First-principles data

hybrid DFT (HSE06) predicts that ZnIn2Se4 in P-42m (+2% biaxial strain in the (001) plane, other dimensions held) has a frequency of the lowest Γ-point optical mode (negative values denote imaginary frequencies) of 59.36 1/cm.

PET-OMat-S (machine-learned potential) predicts that AgS2 in Cc has a cell volume per atom of 23 Å3/atom.

DFT (PBEsol) predicts that rubidium iridium sulfide (RbIrS<sub>2</sub>) in R-3m, No. 166 has a θ<sub>D</sub> from elastic constants of 305.2 K.

DFT (r2SCAN) gives Ag<sub>2</sub>CdSiSe<sub>2</sub>Te<sub>2</sub> in C2, No. 5 a frequency of the lowest Γ-point optical mode (negative values denote imaginary frequencies) of 28.84 1/cm.

DFT (PBEsol) predicts that titanium ruthenium silicide (TiRu<sub>5</sub>Si<sub>4</sub>) in P4/mmm, No. 123 has an electronic density of states near the Fermi level (within about 0.2 eV) of 0.224 states/eV per atom, a G<sub>Hill</sub> of 114.7 GPa, an aggregate Young's modulus Y (VRH) of 301.0 GPa, a c<sub>11</sub> of 486.5 GPa, a c<sub>12</sub> of 142.8 GPa and a c<sub>13</sub> of 164.0 GPa.

r2SCAN+D3(BJ) gives 1T-hafnium(IV) sulfide (ε<sub>biax</sub> = -0.75% in the (0001) plane) a strain along the (0001) plane normal of 0.320 %.

PET-MAD-S 1.6 (machine-learned potential) gives Li<sub>3</sub>VO<sub>4</sub> (trilithium vanadate) in I-42m, No. 121 a cell volume per atom of 11 Å3/atom. In the lab, Li3VO4 (Pmn21) shows a volume of 10.65 Å³/atom (diffraction).

DFT (r2SCAN) gives titanium iron cobalt silicide (TiFeCoSi) in I-4m2, No. 119 an electronic density of states near the Fermi level (within about 0.4 eV) of 0.419 states/eV per atom, a DOS spin polarization near E<sub>F</sub> of 88.21 % and a highest spin moment of any atom of 0.758 μ_B.